Experimentally, Cs3Sb2(NO3)3F6 (C2/c) has a volume of 18.16 Å³/atom (diffraction). According to r2SCAN, Cs3Sb2(NO3)3F6 (C2/c, no. 15) has a volume of 18.1 Å³ per atom.
At the r2SCAN+rVV10 level, Hf4Te5S (C2/m, no. 12) shows a mean Bader basin volume (Hf) of 14.7 Å³, a mean Bader basin volume (Te) of 35.1 Å³ and a mean Bader basin volume (S) of 21.6 Å³.
According to r2SCAN, RbCr2PaO8 (C2/m, no. 12) has a quadrupole coupling size (Cr) of 26.2 MHz and a highest NQR line (Cr) of 13.2 MHz.
According to HSE06, Fr2TlGdF6 (Fm-3m) has a computed band gap of 5.80 eV.